Calculated properties

Formula	Space group	Case	Method	Volume [Å³ per atom]	measured
Zn2Al3	C2/m	+1% equibiaxial strain in (100)	DFT-PBEsol	15.7	-
Pt3Fe	Cmmm	+4.5% equibiaxial strain in (001)	PET-OMat-S (machine-learned potential)	15.8	unstrained Pt3Fe (Pm-3m): volume = 14.42 Å³/atom (diffraction)
Co4NiGe	P-6m2	at 5 GPa	DFT-r2SCAN	11.0	-
Li6NBr3	Fm-3m	at 12 GPa	rSCAN	13.9	Li6NBr3 (Fm-3m) at ambient pressure: volume = 17.59 Å³/atom (diffraction)
CdSnSe2	R-3m	-	MACE-MPA-0 (machine-learned potential)	25.8	-
InGaAsSb	Pm	-3% biaxial strain in the (010) plane	DFT-PBEsol	27.4	-
ZrTiN2	R-3m	+1% biaxial strain in the (0001) plane	CHGNet 0.3.0 (machine-learned potential)	11.0	-
BaPb3	Pm-3m	-	DFT-PBEsol	31.7	-